Compound; Space group; System; experiment; Functional; Volume [Å^3/atom]
cubic BAs; F-43m; at 16 GPa; BAs (F-43m) at ambient pressure: volume 13.63 Å³/atom (diffraction); PBE; 12.7
B2PSb; R3m; biaxial ε∥ = +1%, (0001) plane; -; revPBE+D3(BJ)+SOC; 14.6
hcp zirconium; -; -; volume 23.28 Å³/atom (diffraction); PBE; 23.3
half-Heusler YNiBi; F-43m; -; -; PBEsol; 21.7